| compound | symmetry | system | theory | remark | magnetic moment [μ_B/atom] | expt. |
|---|---|---|---|---|---|---|
| orthorhombic barium cobalt oxide (Ba2CoO3) | #71 | - | HISS | - | 0.2 | - |
| cubic niobium rhodium bismuth antimonide (Nb4Rh4BiSb3) | #215 | - | r²SCAN | - | 0.3 | - |
| L12 Ni3Co | - | - | r²SCAN | - | 1.0 | Ni3Co (alloy, Fm-3m): saturation moment per atom 0.9625 μB (magnetic induction) |
| tetragonal cobalt palladium copper nitride (CoPdCu2N) | #123 | - | LDA | - | 0.2 | - |
| cubic Sm2Rh6BC | #225 | - | LDA+U | - | 1.0 | - |
| monoclinic Cd2MnI5Cl | #8 | under uniaxial strain of +3% in the [100] direction, other dimensions fixed | r2SCAN+rVV10 | - | 0.6 | - |
| FeCo2In4 | I4/mmm | - | LDA | doubtful | 0.0 | - |
| orthorhombic VRuPtAu intermetallic | #47 | (100)-plane biaxial strain: -3% | PBEsol | - | 0.1 | - |
| ScCo4Zn | F-43m | - | PBEsol | - | 0.7 | - |
| tetragonal sodium manganese tin telluride (Na2MnSnTe4) | #81 | - | HSE12 | - | 0.0 | - |
| orthorhombic CuSiO3 | #51 | (001)-plane biaxial strain: +0.5% | rVV10 | not the ground state | 0.2 | - |
| rhombohedral cadmium manganese titanium oxide (CdMn2TiO6) | #146 | lattice parameters set to CdMn2SnO6 values | N12-SX | - | 0.8 | - |
| cubic cobalt gallium germanide (Co2GaGe) | #225 | under biaxial strain of +4.5% in the (001) plane, other dimensions fixed | HSE06 | - | 0.5 | - |
| rhombohedral GdYIr3Ga intermetallic | #160 | under 8 GPa | r²SCAN | - | 1.2 | - |
| L12 PtNi3 | - | (110)-plane biaxial strain: +2% | AM05 | - | 0.6 | unstrained PtNi3 (Cu3Au type (L1_2), ordered, Pm-3m): saturation moment per atom 0.38 μB (annealed, ordered; extrapolated to 0 K) |
| EuLaPt2Zn2 | P-3m1 | - | PBEsol+U | - | 1.2 | - |
| orthorhombic AlCoRhNi intermetallic | #47 | - | HISS | - | 0.7 | - |
| GdScO3 | Pnma | -3% uniaxial strain along [001] | r²SCAN | - | 1.4 | - |
| Ti2Au3 | P4/nmm | - | vdW-DF2 | - | 0.1 | - |
| rhombohedral manganese lead oxide (MnPbO3) | #148 | - | HSE06 | doubtful: it relaxed to a cell whose proportions differ from the given one's by over 8% | 0.0 | - |
| CuMoO4-III | - | (010)-plane biaxial strain: -4.5% | PBEsol+SOC | not the ground state | 0.1 | - |
| tetragonal Sc3CoNi2 intermetallic | #123 | - | BLYP | - | 0.1 | - |
| tetragonal iron copper nitride (FeCuN) | #129 | under 4 GPa | BEEF-vdW | - | 0.7 | - |
| tetragonal europium zinc gallium silicide (EuZn2GaSi) | #107 | - | TM | - | 1.4 | - |
| orthorhombic iron oxide (FeO) | #36 | lattice parameters set to CoO values | HSEsol | - | 0.0 | - |
| tetragonal NbMnGa intermetallic | #107 | - | LDA (VWN) | doubtful | 0.0 | - |
| WCo4Al3 | I4/mmm | on the lattice of WRu4Al3 | r²SCAN | - | 0.4 | - |
| AgCo4Sn | F-43m | - | TM | - | 1.1 | - |
| Ag2FePbS4 | Fmm2 | - | rev-vdW-DF2 | - | 0.0 | - |
| orthorhombic Hf3Co6AlIn2 intermetallic | #71 | - | HSEsol | - | 0.7 | - |
| SrMn2As2 | P-3m1 | - | r²SCAN | not the ground state; doubtful: it relaxed to a cell whose proportions differ from the given one's by over 8% | 2.0 | - |
| tetragonal Co2PdPt5 intermetallic | #139 | - | AM05 | - | 0.7 | - |